DFT results

PBEsol+SOC run on CrMnPt6 in #123 finished: magnetization M = 0.84 μB/atom
PBEsol run on AsIn7P3Sb3 in #44 finished: density of states within about 0.4 eV of the Fermi energy = 0.494 states/eV per atom
PBEsol run on Fe2Ni3Pt in #123 finished: ΔEf = -0.03 eV atom⁻¹
MACE-MPA-0 (machine-learned potential) run on O9Sr3Ta2Zr in #164 finished: incompressibility = 166 GPa
PBEsol run on Ga4ScV2 in #139, external pressure of 8 GPa finished: density of states within about 0.2 eV of the Fermi energy = 0.500 states/eV per atom
r2SCAN+D3(BJ) run on C2H3P in #36, external pressure of 3 GPa finished: average volume per atom = 10.6 Å^3/atom
BKS (force field) run on silicon(IV) oxide in #19, +2% isotropic strain within the (010) plane finished: average volume per atom = 13.7 Å^3/atom [experiment: unstrained SiO2 (P3121): volume 12.62 Å³/atom (diffraction)]
r2SCAN run on Al3As6Ga4InSb2 in #8 finished: hole effective mass (harmonic mean over directions) = 0.156 m0